1. GaDy4SbS9 [Aea2]: SCAN a-axis length 13.452 Å, b-axis length 13.788 Å, lattice parameter c 14.049 Å; vs lab value: a = 13.476, b = 13.81, c = 14.011 Å (293 K, diffraction, on the paper's own axes)
2. LiV3O8 [P21/m]: DFT-PBE (remark: the highest polar mode's) zone-center transverse-optic mode frequency ωTO 1012 cm-1
3. marcasite-type FeSe2 [Pnnm]: r2SCAN+rVV10 shear modulus (isotropic average) 105 GPa, isotropic Young's modulus 248 GPa, polycrystalline Poisson's ratio ν 0.183, elastic stiffness constant C11 254 GPa, elastic stiffness constant C12 44.9 GPa, elastic stiffness constant C13 86.6 GPa
4. indium monotelluride-II: r2SCAN+rVV10, harmonic zone-center transverse-optic mode frequency ωTO 87.4 cm-1
5. BaTiSi3O9 [P-6c2]: rVV10 E_f -3.08 eV atom⁻¹
6. chalcopyrite ZnGeP2 [I-42d]: SCAN E_f -0.26 eV atom⁻¹; vs lab value: formation enthalpy = -96.7 kJ/mol
7. zincblende zinc(II) selenide [F-43m]: B3LYP a-axis length 5.781 Å; vs lab value: a = 5.67 Å (cubic)
8. C15 ZrFe2 [Fd-3m]: RPBE spin moment of zirconium 0.49 μ_B, spin moment of iron 2.05 μ_B; vs lab value: ordered moment = -0.32 μB (single crystal, for Zr, 4.2 K, polarized and unpolarized neutron diffraction), ordered moment = 1.56 μB (MgCu2 type, for Fe)
9. γ′-Ni3Al [Pm-3m]: BEEF-vdW a-axis length 3.586 Å; vs lab value: a = 3.577 Å (L1_2, powder, 298 K, annealed, X-ray diffraction)
10. kieserite-type FeSO4·H2O: vdW-DF3-opt2 atomic volume 10.0 Å³/atom; vs lab value: volume = 10.12 Å³/atom (diffraction)
11. cubic perovskite potassium manganese trifluoride [Pm-3m]: r2SCAN+D4 a-axis length 4.179 Å; vs lab value: a = 4.19 Å (perovskite, 298 K, cubic or pseudocubic cell)
12. SrHI3O9 [P21/c]: rev-vdW-DF2 atomic volume 14.7 Å³/atom
13. BiO(IO3) (bismuth oxide iodate) [Pca21]: BLYP atomic volume 16.9 Å³/atom; vs lab value: volume = 14.96 Å³/atom (296 K, diffraction)
14. chalcopyrite LiGaTe2 [I-42d]: DFT-HSE06 computed minimum direct band gap 2.55 eV; vs lab value: band gap = 2.41 eV
15. ZrSe3 (zirconium triselenide) [P21/m]: RPBE static relative permittivity 10.7
16. inverse spinel cobalt ferrite [Imma]: B3LYP shear modulus (isotropic average) 73.8 GPa, isotropic Young's modulus 195 GPa, polycrystalline Poisson's ratio ν 0.322; vs lab value: CoFe2O4 (Fd-3m): Poisson's ratio = 0.307 (polycrystal, 95% dense, ultrasonic longitudinal and transverse speeds)